First-principles data

Formula, Space group, Case, Theory, Remark, Result, experimental value
calcium tin telluride CaSn2Te3, "P-3m1, no. 164", "(11-20) slab, 11.1 Å film", SOGGA, -, valence band maximum below the vacuum level 4.18 eV, -
Hf2TiS4Se2, -, "neutral Se on the S site (next to 2 Hf and 1 Ti) in a sheet, 27-atom cell, from the pure elements", HSE06, doubtful: it includes the strain energy of another functional's geometry, formation enthalpy 0.29 eV, -
vanadium(V) oxide, "Cc, no. 9", -, r2SCAN+D3(BJ)-ATM, -, calculated max. energy gap near EF 1.998 eV; calculated gap between the highest occupied and lowest unoccupied levels 1.998 eV, V2O5 (Pmmn): band gap = 2.1 eV
TiGa intermetallic, "I41/amd, no. 141", "(0 0 1) slab, 9.6 Å film", HSE06, -, electronic DOS in a window of about ±0.2 eV centered on the Fermi energy 0.443 states/eV per atom, -
lithium radium silver arsenide LiRaAgAs2, "I-4m2, no. 119", "neutral Ra vacancy defect, 25-atom cell", TPSS, -, electronic DOS in a window of about ±0.4 eV centered on the Fermi energy 0.251 states/eV per atom, -
Ru4Co, -, "(0001) film, about 11 Å thick ({111} on the underlying cubic axes), with Ir for the outermost Ru", r²SCAN, doubtful, workfunction 5.36 eV, -
dysprosium cobalt silicide DyCo2Si2, "I4/mmm, no. 139", -, PBEsol+DMFT, -, largest paramagnetic-state d-shell local moment at long times 0.133 μB; largest instantaneous d-electron local moment 1.371 μB; quasiparticle mass enhancement 1.231, -
CrAl3 intermetallic, "I4/mmm, no. 139", "Sb substituting for Cr, 1 in 8", r²SCAN, -, lattice constant a 3.897 angstrom; unit-cell parameter c 8.061 angstrom; average of the 12 shortest interatomic distances from the doping site 2.902 angstrom; ΔV_atom/V_atom 4.171 %, -
cobalt arsenic sulfide(0 1 0) slab, "Pmn21, no. 31", 18.1 Å film, vdW-DF2, doubtful: it includes the strain energy of another functional's geometry, γ_surf 1.19 J m⁻², -
Cd2HgS3, P1, "Cu substituting for Cd (site 2 of 3), 1 in 12", r²SCAN, -, lattice constant a 5.848 angstrom; b 7.172 angstrom; unit-cell parameter c 8.282 angstrom; average of the 4 shortest interatomic distances from the doping site 2.307 angstrom; ΔV_atom/V_atom -2.079 %, -
strontium calcium oxide SrCaO2, "P4/mmm, no. 123", "neutral interstitial Ca, 32-atom cell", DD-r2SCANH, "doubtful: the moment doesn't fit the electron count, so bands are partly filled on this k-mesh", calculated max. energy gap near EF 4.320 eV; calculated gap between the highest occupied and lowest unoccupied levels 0.000 eV; total spin magnetic moment of the cell 1 μB; largest on-site spin moment 0.085 μB, -
zirconium copper silicide ZrCu2Si2, "I4/mmm, no. 139", "(1 0 0) slab, 9.3 Å film", HSE06, -, calculated band gap 0.00 eV, -
barium zinc germanide BaZnGe, -, "(11-20)-oriented film, about 9 Å thick, with Ca for the outermost Ba", r2SCAN-L, -, valence band maximum below the vacuum level 3.87 eV, -
Mg4PdZn2, -, "(0001) film, about 7 Å thick (on the ordered crystal's own axes), with Li for the outermost Mg", PBEsol, -, mean NN distance 2.670 angstrom; vertical distance between the top and bottom atoms 5.331 angstrom; distance from a substituent to the closest unsubstituted atom of the slab 2.666 angstrom, -
thallium tin trichloride, "R-3, no. 148", "neutral Sn vacancy defect, 30-atom cell", r2SCAN+rVV10, -, mean radial displacement of the defect's first coordination shell (positive outward) 1.212 angstrom; largest displacement magnitude among host-lattice atoms 1.388 angstrom, -
Sr2MnCu3As4, P-4m2, -, HSE06, not the ground state, K0 72 GPa, -
strontium magnesium tin silicide SrMg2SnSi, "I4mm, no. 107", "(1 0 0) slab, 4.6 Å film", LDA, -, electronic DOS in a window of about ±0.2 eV centered on the Fermi energy 0.317 states/eV per atom, -
LaRu2P2, I4/mmm, "(101) surface, 11.3 Å film", PBEsol, -, workfunction 4.70 eV, -
lisiguangite (CuPtBiS3), -, "(0 0 1) slab, 18.7 Å film", HSE06, -, calculated band gap 1.56 eV, -
Ta5WCN5, "Pm, no. 6", "S substituting for N (site 1 of 5), 1 in 10", r2SCAN+SOC, -, electronic DOS in a window of about ±0.4 eV centered on the Fermi energy 0.228 states/eV per atom, -
Ba4Sr4Ca5 intermetallic, "I4/m, no. 87", "(1 0 1) slab, 11.0 Å film", PBEsol, -, electronic DOS in a window of about ±0.2 eV centered on the Fermi energy 1.545 states/eV per atom, -
rubidium silver iodide RbAgI2, "I-4m2, no. 119", "(1 0 0) slab, 6.7 Å film", HSE06, doubtful: the cell's symmetry or starting geometry may have kept it from a lower structure, calculated band gap 2.88 eV, -
La6SbAs5, "C2/m, no. 12", -, r²SCAN, doubtful: it includes the strain energy of another functional's geometry, E_f -1.78 eV atom⁻¹, -
zirconium titanium ruthenium nitride Zr2Ti3RuN6, "C2/m, no. 12", "(0 1 0) slab, 13.8 Å film", PBEsol, -, workfunction 3.19 eV, -
CuGeAsTe, "R3m, no. 160", "neutral interstitial As, 28-atom cell, from the pure elements", r2SCAN+SOC, doubtful: it includes the strain energy of another functional's geometry, formation enthalpy 2.03 eV, -
RbNa2AsCl6, "R-3, no. 148", -, SevenNet-l3i5+D3(BJ) (machine-learned potential), -, volume per atom 30.1 Å³/atom, -
copper(II) molybdate-III(0 1 0) slab, -, 14.5 Å film, PBEsol, not the ground state, workfunction 6.49 eV, -
Gd2S3-type yttria, -, -, MACE-MPA-0 (machine-learned potential), -, volume per atom 13.2 Å³/atom, Y2O3 (Ia-3): volume = 14.91 Å³/atom (diffraction)
hexagonal Na3P, P63/mmc, "(10-10) surface, 4.3 Å film", r²SCAN, -, γ_surf 0.53 J m⁻², -
francium beryllium selenide Fr2BeSe2, "Ibam, no. 72", "Cu substituting for Be, 1 in 6", HSE06, -, calculated max. energy gap near EF 1.372 eV; calculated gap between the highest occupied and lowest unoccupied levels 1.151 eV; total spin magnetic moment of the cell 1 μB; largest on-site spin moment 0.392 μB, -
TeSeO4, "C2221, no. 20", -, MACE-MPA-0 (machine-learned potential), doubtful: the cell and its end members may not have kept one structure, TeO2–SeO2 mixing energy (P41212 endmembers as reference) 6.797 meV/atom, -
BaLaCuS2Se, "Cmcm, no. 63", "P substituting for Se, 1 in 6", PBEsol, -, calculated max. energy gap near EF 1.028 eV; calculated gap between the highest occupied and lowest unoccupied levels 0.000 eV, -